| Compound | Symmetry | Method | Calculated energy gap [eV] | observed |
|---|---|---|---|---|
| MoNbLiO$_6$ | #146 | HSE06 | 4.10 | - |
| ZrHfSr$_2$O$_6$ | #11 | GW (G0W0@r²SCAN) | 6.16 | - |
| RhPS | #198 | GW (G0W0@r²SCAN) | 2.12 | - |
| HgB$_2$Te$_4$ | #82 | r2SCAN | 0.98 | - |
| chalcopyrite AlCuS$_2$ | - | HSE06 | 3.16 | band gap 3.4 eV |
| SnSrNa$_2$S$_4$ | #121 | HSE06 | 3.48 | SnSrNa2S4 (R3c): band gap 3.12 eV (powder, optical absorption edge) |
| GeAsP | #26 | r²SCAN+rVV10 | 1.63 | - |
| LiGeI$_3$ | #148 | HSE06 | 3.28 | - |
| SrAlSnTaO6 | R3m | r²SCAN+rVV10 | 2.76 | - |
| LiNaO$_2$ | #194 | HSE06 | 3.71 | - |
| hexagonal EuCl$_3$ | - | r²SCAN+rVV10 | 0.09 | - |
| Ra$_2$GeO$_4$ | #62 | r2SCAN | 4.33 | - |